crystal	symmetry	case	method	remark	calculated band gap [eV]	experiment
K2TiTeO6	Fm-3m	-	PBEsol	doubtful: two programs disagree under PBEsol	1.37	-
Mg2VO3	No. 12	-	vdW-DF-cx+U	-	1.99	-
ordered Sn0.1Si0.9	No. 44	-	HLE16	-	0.99	-
Zn2SnO4	No. 121	-	HSEsol	-	2.61	-
In3GaP3As	Pm	at 2 GPa	rMS-RPBEl	-	0.73	-
MgIn2SeS3	No. 1	uniaxial [100] strain of +3.6%	HSE06	-	2.72	-
Sc3GeTe2	No. 164	at the lattice parameters of Y3GeTe2	WC	-	0.00	-
AlGaSnI6	No. 146	uniaxial [1-100] strain of +1%, laterally clamped	r2SCAN50	-	4.95	-
Sb2SnSe5	No. 1	(001) plane strained biaxially by -0.8%	GW (G₀W₀@HSE06)	-	2.51	-
NaLiCdTiO4	No. 82	(001) plane strained biaxially by -1.5%	M08-SO	-	6.90	-
MgAsSe2Br	C2/m	on the lattice of MgSbSe2Br	M06-SX	-	1.89	-
Zr2Al	I4/mmm	on the lattice of Ti2Al	HISS+SOC	-	0.00	unstrained Zr2Al (phase not stated): band gap = 0 eV (metallic, no gap)
W4Nb7Mo	No. 139	-	LDA	-	0.00	-
Hg2Mg3S2Te3	R3m	-	HSE06	-	0.44	-
InAl3PAs3	No. 25	uniaxial [010] strain of -3%	HSE06	-	1.68	-
wurtzite MgTe	-	(0001) plane strained biaxially by +1.5%	rSCAN	-	2.92	unstrained MgTe (β, wurtzite, P63mc): band gap = 3.49 eV (direct)
SrBe2P2	No. 164	-	DSH	-	1.35	-
rock-salt PbSe	No. 225	under +4.5% shear between [110] and [001]	M11	-	4.46	unstrained PbSe (rocksalt, Fm-3m): band gap = 0.18 eV (82 K, optical absorption)
Cr2Ir5Au	No. 139	-	PBEsol	-	0.00	-
Ba2SnO4	No. 55	at the lattice parameters of Ba2PtO4	r2SCAN	-	2.79	-
GaCl2I	No. 12	at 4.5 GPa	DD-RSH-CAM	-	5.18	-
Li3SbS4	No. 121	-	HSE06	-	3.35	-
WS3	No. 204	-	HSE06	-	0.00	-
MgPtCuTl	No. 216	-	PBEsol	-	0.00	-
Ga3AlP3As	No. 25	-	DD-RSH-CAM	-	2.14	-
LaSc2N	R-3m	-	HSE06	-	0.00	-
LuHAt2	No. 194	-	DSH	-	3.87	-
CsPbIrH6	P3m1	on the lattice of RbPbIrH6	HSE06	-	3.03	-
InGa2AlAs2P2	P2	-	HSE06	-	1.74	-
2H-ScCuO2	No. 194	uniaxial [0001] strain of +2%, laterally clamped	DD-r2SCANH	-	4.12	unstrained ScCuO2 (phase not stated): band gap = 3.5 eV
KAuCdS2	No. 13	-	r2SCAN	-	2.40	-
CdSbCl	P21/m	-	r2SCAN50	-	3.25	-